r2SCAN+rVV10 gives Ti3Os (space group Immm, orthorhombic) an E_f of -0.45 eV atom⁻¹. mBJ predicts that ordered Zr0.25Ti0.75S2 (space group P1, triclinic) has an effective mass of electrons of 0.89 m0. PET-OMAD-S (machine-learned potential) gives scheelite-type KTcO4 a mean atomic volume of 16.8 Å3/atom. Experiment gives it a volume of 16.99 Å³/atom (diffraction). r2SCAN meta-GGA gives RbCoSe2 (space group I-4m2, tetragonal) (remark: without LO-TO splitting) a top zone-centre optical mode of 301 cm^-1.